NiCu$_{2}$ (Immm) by GGA-PBE (remark: doubtful: it includes the strain energy of another functional's geometry) => formation energy 0.03 eV/atom
Hf$_{6}$ZrN$_{7}$ (C2/m) by GGA-PBE => formation energy -1.75 eV/atom
GaVC2 (R3m) by optB86b-vdW (remark: doubtful: it includes the strain energy of another functional's geometry) => formation energy 0.36 eV/atom
ZrWC2 (P-6m2) by r²SCAN (remark: doubtful: it includes the strain energy of another functional's geometry) => formation energy -0.18 eV/atom
Zr3CN2 (P-3m1) by PET-OMat-S (machine-learned potential) => formation energy -1.55 eV/atom
Sc$_{2}$AlIn$_{3}$N$_{6}$ (P2/m) by PET-OMat-S (machine-learned potential) => formation energy -0.64 eV/atom
LiCoF$_{4}$ (P2$_{1}$/c) by r²SCAN (remark: not the ground state) => formation energy -2.52 eV/atom
Ga$_{3}$Al$_{2}$InSb$_{6}$ (Cm) by r²SCAN+rVV10 (remark: doubtful: it includes the strain energy of another functional's geometry) => formation energy 0.05 eV/atom
HfZr4Ta3S16 (P3m1) by PBE+D3(BJ) => formation energy -1.44 eV/atom
ordered In$_{0.75}$Ga$_{0.25}$Sb (Amm2) by PBE+D3(BJ) => formation energy -0.05 eV/atom
LaIn$_{2}$Ga$_{4}$ (Cmm2) by PET-OMat-S (machine-learned potential) => formation energy -0.29 eV/atom
ZrTiCoSi$_{2}$ (I$\bar{4}$m2) by GGA-PBEsol => formation energy -0.66 eV/atom
SnGe4STe4 (R3m) by GGA-PBEsol => formation energy -0.16 eV/atom
In$_{2}$Al$_{3}$B$_{3}$N$_{8}$ (Pm) by WC (remark: doubtful: it includes the strain energy of another functional's geometry) => formation energy -0.75 eV/atom
WMoSe$_{2}$Te$_{2}$ (Pmn2$_{1}$) by PET-OMat-S+D3(BJ) (machine-learned potential) => formation energy -0.34 eV/atom
WS2 (P63/mmc) by PBE+D3(BJ) => formation energy -0.95 eV/atom; vs experiment: formation enthalpy = -259.4 kJ/mol (hexagonal, 298 K)
low cristobalite (SiO$_{2}$) by WC (remark: doubtful: it includes the strain energy of another functional's geometry) => formation energy -2.77 eV/atom; vs experiment: formation enthalpy = -3.14 eV/atom (α-cristobalite, 298 K)
KLiTa2O6 (R3) by SevenNet-0 (machine-learned potential) => formation energy -2.67 eV/atom
rutile GeO$_{2}$ by MS2 (remark: doubtful: it includes the strain energy of another functional's geometry) => formation energy -1.72 eV/atom; vs experiment: formation enthalpy = -580.1 kJ/mol (298.15 K)
ZnCdSSe (I2$_{1}$2$_{1}$2$_{1}$) by GGA-PBE => formation energy -0.68 eV/atom
MgHg$_{2}$ (I4/mmm) by GGA-PBEsol (remark: doubtful: it includes the strain energy of another functional's geometry) => formation energy -0.21 eV/atom; vs experiment: formation enthalpy = -60.5 kJ/mol (298 K, Knudsen effusion mass spectrometry)
ZnCdNi$_{4}$O$_{8}$ (I$\bar{4}$m2) by GGA-PBE => formation energy -0.91 eV/atom
In$_{2}$AlGaAs$_{3}$Sb (Pm) by r²SCAN (remark: doubtful: it includes the strain energy of another functional's geometry) => formation energy -0.36 eV/atom
HfW3O8 (C2/m) by GGA-PBE (remark: doubtful: it includes the strain energy of another functional's geometry) => formation energy -2.13 eV/atom
InGaAsP (Pmn2$_{1}$) by GGA-PBEsol => formation energy -0.26 eV/atom
Cs$_{2}$CdHgBr$_{6}$ (Fm$\bar{3}$m) by PET-OMat-S (machine-learned potential) => formation energy -1.25 eV/atom
In5B2AlP8 (Pm) by GGA-PBEsol => formation energy -0.06 eV/atom
WV$_{2}$MoO$_{10}$ (P$\bar{4}$), 2D sheet, 1L by PBE+D3(BJ) => formation energy -2.02 eV/atom
CSi$_{3}$ (P3m1) by PET-OMat-S (machine-learned potential) => formation energy 0.27 eV/atom
ordered Sb$_{2}$Se$_{1.5}$Te$_{1.5}$ (P2/m) by PBE+D3(BJ) => formation energy -0.19 eV/atom
ScInO$_{3}$ (R$\bar{3}$) by WC (remark: doubtful: it includes the strain energy of another functional's geometry) => formation energy -2.61 eV/atom
ordered GaP$_{0.5}$As$_{0.5}$ (P3m1) by GGA-PBEsol => formation energy -0.34 eV/atom